DFT results

| formula | symmetry | case | theory | result | measured |
|---|---|---|---|---|---|
| stishovite (SiO2) | P42/mnm | - | HSE06 hybrid DFT | calculated smallest direct gap 7.66 eV | optical gap = 8.75 eV (single crystal, 290 K, optical absorption threshold) |
| Tl5Se3 | R-3m | - | DFT (PBEsol) | formation enthalpy -0.30 eV atom⁻¹ | - |
| HgPb2O3 | C2/c | - | HSE06 hybrid DFT | calculated smallest direct gap 2.27 eV; calculated electronic band gap E_g with SOC included 1.85 eV | - |
| InSeCl | R3m | - | r2SCAN+rVV10 | average electron effective mass 0.51 m₀ | - |
| Y2Yb2Sb3 | I213 | - | r2SCAN meta-GGA | net magnetic moment μ 0.14 μB/atom | - |
| Tc2SrP2 | I4/mmm | - | r2SCAN meta-GGA | net magnetic moment μ 0.16 μB/atom | - |
| GaSeBr | Pnma | - | a calculation of effective masses (r2SCAN on HSE06+D3's structure, without spin-orbit coupling) | direction-averaged hole mass 1.44 m₀; electron density-of-states effective mass 0.31 m₀; minimum directional electron effective mass 0.22 m₀; electron effective mass in the heaviest direction 0.42 m₀; CB to CB+1 separation ΔE at the CBM k-point 0.61 eV; valence-band DOS effective mass 2.92 m₀ | - |
| AgScLi2B4 | P-6m2 | - | r2SCAN+rVV10 | calculated bandgap 0.00 eV | - |
| LiRaCl3 | R-3c | - | DFT (PBEsol) | volumetric mass density 4.82 g/cc | - |
| Au2BaO4 | I41/a | - | r2SCAN meta-GGA | electronic part of the relative permittivity (ε_el) 5.84; minimum optical phonon frequency at q = 0 88 cm⁻¹; maximum zone-center phonon frequency with LO-TO splitting 669 cm⁻¹ | - |
| tetragonal LaOCl | P4/nmm | temperature: 300 | Boltzmann equation in PET-MAD (on a structure that the potential relaxed and DFT didn't) | Tr(κ_L)/3 at 300 K (BTE, ML interatomic potential) 5.80 W/mK; phonon thermal conductivity in the direction of highest conductivity at 300 K from Boltzmann transport calculations with an ML potential 7.70 W/mK; lattice thermal conductivity along the least conductive direction at 300 K (BTE, machine-learned potential) 1.90 W/mK; ratio of maximum to minimum directional lattice thermal conductivity at 300 K from the Boltzmann transport equation with a machine learning interatomic potential 4.03; average lattice thermal conductivity without isotope scattering at 300 K from the Boltzmann transport equation with a machine-learned interatomic potential 5.80 W/mK; mean relative phonon linewidth at 300 K (BTE, machine-learning potential) 1.7 % | - |
| Sc2YSe3Cl3 | P2/c | - | r2SCAN+rVV10 | E_exf 14.2 meV Å⁻² | - |
| Hg2Li2Te3 | Imm2 | temperature: 300, carriers: electrons, doping: 19 | r2SCAN meta-GGA | electronic relative permittivity ε_el provided to AMSET 8.8 | - |
| LiTh3AsO5 | P4/nmm | - | r2SCAN, for its lowest face | E_surf 0.99 J/m^2; surface IP 2.09 eV | - |
| RbCsSe | P4/nmm | - | PBEsol, with the gap widened to HSE06's | electronic part of the relative permittivity after widening the bandgap to that of HSE06 3.5; static dielectric constant ε_0 with a scissor correction to the HSE06 gap 11.5 | - |
| NbO2F | P-6m2 | - | r2SCAN meta-GGA | atomic volume 16.3 Å3/atom | - |